DFT results

Rb2PtC2 in P-3m1, no. 164 was studied in TPSS, where its volume equals 27 Å³ per atom. When it is measured, the volume is 26.08 Å³/atom (diffraction).

Within DFT-PBE, Co6HfZr2Si6 in C2/m, no. 12 (uniaxial strain ε = -1.5% along [100]) is found to have a longest distance from Si to its first shell of neighbours of 2.332 Å and a mean transverse strain of 0.439 %.